DFT (r2SCAN) run on AlCl3, two-dimensional crystal, strained +1% along both in-plane axes finished: ionization potential = 8.34 eV
PET-OMat-S (machine-learned potential) run on wurtzite InSb (P63mc) finished: volume = 36.5 Å³ per atom [experiment: InSb (F-43m): volume = 34.12 Å³/atom (diffraction)]
mBJ run on HfVO4 (P-4m2) finished: hole mass (harmonic mean over directions) = 2.829 m_e, largest spin moment on one atom = 0.884 μB
DFT (PBE) run on InAlAsSb (Pmm2), +2.4% biaxial strain in (001), no Poisson relaxation finished: lowest optical phonon at the zone centre (negative if imaginary) = 61.29 cm⁻¹